- h-BN-type magnesium oxide, +1.5% uniaxial strain along [0001]: PBE static dielectric constant κ 8.3 [measured: unstrained MgO (Fm-3m): static permittivity = 9.6 (298 K, dc)]
- zirconium silicate (ZrSiO4) in #65: PBEsol static dielectric constant κ 27.9 [measured: ZrSiO4 (zircon, I41/amd): static permittivity = 12 (293 K)]
- calcium fluoride (CaF2) in #225: AM05 static dielectric constant κ 8.6 [measured: static permittivity = 6.81 (cubic, single crystal, 300 K)]
- Cd2MgSeTe2 in #156, -0.8% uniaxial strain along [1-100]: PBEsol (remark: doubtful) static dielectric constant κ 10.3
- Sc2O3 in R-3c, at 4 GPa: PBEsol static dielectric constant κ 19.1 [measured: Sc2O3 (Ia-3) at ambient pressure: static permittivity = 14]
- low quartz (silica), +2.25% uniaxial strain along [0001]: PBEsol static dielectric constant κ 4.6 [measured: unstrained SiO2 (quartz, P3121): static permittivity = 4.5 (approximate)]
- BrCl2Cs3 in #187: PBE static dielectric constant κ 6.4
- layered hexagonal aluminum nitride, -1.5% biaxial strain in the (10-10) plane: PBE static dielectric constant κ 17.5 [measured: unstrained AlN (wurtzite, P63mc): static permittivity = 8.5 (approximate)]
- zincblende gallium nitride in #216: PBEsol static dielectric constant κ 10.5 [measured: static permittivity = 9.3 (zincblende)]
- BGeLiO4 in #82, +1.5% shear strain between [110] and [001]: PBE static dielectric constant κ 6.7 [measured: unstrained BGeLiO4 (I-4): static permittivity = 6.28 (polycrystal, 97% dense, Hakki-Coleman microwave resonator)]
- defect chalcopyrite cadmium gallium selenide in #82: PBE static dielectric constant κ 11.1 [measured: static permittivity = 9.7 (in the basal plane)]
- wurtzite beryllium sulfide: PBE static dielectric constant κ 7.2
- zirconia (ZrO2) in #137: PBEsol static dielectric constant κ 50.0 [measured: static permittivity = 26 (tetragonal, ceramic, 298 K, at 100 kHz)]
- HfO3Zn in #161: PBEsol static dielectric constant κ 27.5
- titanium dioxide (TiO2) in #227, +2.4% biaxial strain in the (001) plane, other dimensions held: PBEsol static dielectric constant κ 8.4 [measured: unstrained TiO2 (phase not stated): static permittivity = 90 (ceramic, 293 K)]
- CsBiF6 in R-3, +1% biaxial strain in the (0001) plane, other dimensions held: PBE static dielectric constant κ 6.1
- ordered Ga0.25Al0.75P in #8: PBEsol static dielectric constant κ 11.1
- Al2As3Ga in #156: PBE (remark: doubtful) static dielectric constant κ 13.3
- ordered YSc0.5In0.5N2 in #10, -1.5% biaxial strain in the (010) plane: PBEsol (remark: doubtful) static dielectric constant κ 58.6
- Al2O6ScY in #164: PBE static dielectric constant κ 17.6
- ordered LiCl0.5Br0.5 in #156: PBEsol static dielectric constant κ 4.8
- cesium hexabromoselenate (Cs2SeBr6) in #225: PBEsol static dielectric constant κ 8.1
- 2H-ScCuO2 in P63/mmc, +0.8% biaxial strain in the (0001) plane: PBE static dielectric constant κ 14.6
- tetragonal lead titanate: PBE static dielectric constant κ 32.9 [measured: static permittivity = 190 (ceramic, bulk)]